Simulation summary

- Ca4ZnO5 [I4, #79]: DFT (PBEsol) theoretical direct band gap 3.282 eV
- Cd3Hg2ZnTe6 [Cm, #8], (001) biaxial strain, ε = -1.5%: HSE06 hybrid DFT theoretical direct band gap 0.981 eV
- CdHfO3 [R-3], at 6 GPa: WC theoretical direct band gap 3.244 eV
- Mo2S3Te, 2D sheet: HSEsol theoretical direct band gap 2.083 eV
- CuS2TaO7 [Cmcm, #63]: GW (G0W0 from PBE) theoretical direct band gap 2.473 eV, 50th-percentile optical transition energy 9.534 eV
- HgCl2 [Pnma, #62], +4.5% biaxial strain in (100), no Poisson relaxation: HSE06+D3 theoretical direct band gap 4.507 eV, E(ε) − E(0) 5.646 meV per atom, average in-plane stress (tensile positive) 0.644 GPa; vs lab value: unstrained HgCl2 (Pnma): band gap = 4.4 eV
- C30H12O4 [P-1, #2]: HSE06+D3 theoretical direct band gap 2.193 eV; vs lab value: C30H12O4 (P-1): optical gap = 2.2 eV (film, UV-vis absorption onset)
- ZnZrO3 [R3c], on the lattice of ZnTiO3: HSE06 hybrid DFT theoretical direct band gap 6.185 eV
- Se [C2221, #20]: DD-RSH-CAM theoretical direct band gap 1.993 eV; vs lab value: Se (P3221): smallest direct gap = 1.95 eV (at an unstated temperature)
- C6H6In2F2S4 [P-1, #2], under 1 GPa pressure: HSE06+D3 theoretical direct band gap 4.283 eV
- Be2Mg5S4Se3 [R3m, #160]: r2SCAN meta-GGA theoretical direct band gap 3.341 eV
- C9H3Cl2NO2S [C2/c, #15], under 1.5 GPa pressure: DD-r2SCANH theoretical direct band gap 4.926 eV
- CdInAsS [R3m, #160]: B1WC theoretical direct band gap 0.901 eV
- Pb5CdSn2Se8 [Cm, #8]: SCAN theoretical direct band gap 0.704 eV
- Rb2CuAuC4 [P4/mmm, #123]: r2SCAN+D3(BJ) theoretical direct band gap 2.176 eV
- SrPbTeO6 [P312]: DD-PBE0 theoretical direct band gap 4.199 eV
- SiBr4 [I-43m, #217]: M06-2X theoretical direct band gap 8.146 eV, 50th-percentile optical transition energy 13.20 eV
- MgCd3SeTe3 [Cm]: HLE17 theoretical direct band gap 1.533 eV
- Ta2NbSbO10 [Cm, #8]: WC theoretical direct band gap 2.241 eV
- C2As2O6S2 [C2/c, #15], under 6 GPa pressure: HSE06+D3(BJ) theoretical direct band gap 2.849 eV, hole conductivity effective mass (directional harmonic mean) 0.800 m0
- Pb2SnSTe2 [I4/mmm, #139], under 4.5 GPa pressure: r2SCAN50 theoretical direct band gap 1.781 eV
- Cs2CdClI3 [Immm, #71]: HSE06 hybrid DFT theoretical direct band gap 2.985 eV
- La4Cu4O4SSe3 [P4mm, #99], -0.8% [110] uniaxial strain: GW (G0W0 from HSE06) theoretical direct band gap 2.822 eV
- BeCd2SeTe2 [Imm2, #44]: mTASK theoretical direct band gap 2.447 eV